| crystal | symmetry | system | method | result | experimental value |
|---|---|---|---|---|---|
| LiCd2InSe4 | I-42m | - | vdW-DF | calculated smallest direct gap 1.373 eV | - |
| MgGaF5 | C2/c | -2.4% biaxial strain in the (100) plane | GW (G₀W₀@HSE06) | calculated smallest direct gap 10.80 eV | - |
| Zr4SeS5Te2 | P1 | - | HSE06+D3(BJ) | calculated smallest direct gap 0.424 eV | - |
| MgBr2 | I-42d | - | hybrid DFT (HSE06) | calculated smallest direct gap 5.556 eV | MgBr2 (P-3m1): band gap = 8.2 eV |
| Ga2Al4P3Sb3 | P-4m2 | - | hybrid DFT (HSE06) | calculated smallest direct gap 1.139 eV; hole mass (harmonic mean over directions) 0.219 m_e | - |
| Sb2O3 | P63mc | at 12 GPa | hybrid DFT (HSE06) | calculated smallest direct gap 1.391 eV; hole mass (harmonic mean over directions) 0.779 m_e | Sb2O3 (Pccn): optical gap = 3.32 eV (taking the transition as direct, at an unstated temperature, by diffuse reflectance, on a powder) |
| Na3ClI2 | Imm2 | - | hybrid DFT (HSE06) | calculated smallest direct gap 4.628 eV | - |
| BaAl2Ga2O7 | P63/m | pressurized to 4.5 GPa | HSEsol | calculated smallest direct gap 6.088 eV; shear modulus (Hill average) 85.56 GPa; Young's modulus (Hill average) 222.6 GPa; elastic constant C11 298.0 GPa; elastic constant C12 149.6 GPa; elastic constant C13 106.7 GPa | - |
| KBa2O6Cl | R-3m | - | r2SCAN50 | calculated smallest direct gap 7.601 eV; median energy of the optical transitions 15.97 eV | - |
| Nb2O5 | P-1 | at 16 GPa | r2SCAN+rVV10 | calculated smallest direct gap 2.707 eV | Nb2O5 (orthorhombic, Pbam) at ambient pressure: band gap = 3.5 eV |
| LuNbO4 | I41/amd | - | hybrid DFT (HSE06) | calculated smallest direct gap 5.758 eV; median energy of the optical transitions 10.39 eV | - |
| PbCd2ZnSe4 | Cm | -0.8% equibiaxial strain in (010) | B3LYP | calculated smallest direct gap 2.242 eV | - |